First-principles data

Formula & Symmetry & experiment & Theory & Result \\
\hline
Rh$_{2}$Nb & Cmmm, #65 & - & optB88-vdW & E$_{form}$ -0.5 eV atom⁻¹ \\
ordered AgIn$_{0.5}$Ga$_{0.5}$Se$_{2}$ & I-42m, #121 & AgIn0.5Ga0.5Se2 (alloy, I-42d): band gap = 1.4 eV (optical transmission edge) & HISS & computed band-gap energy 1.2 eV \\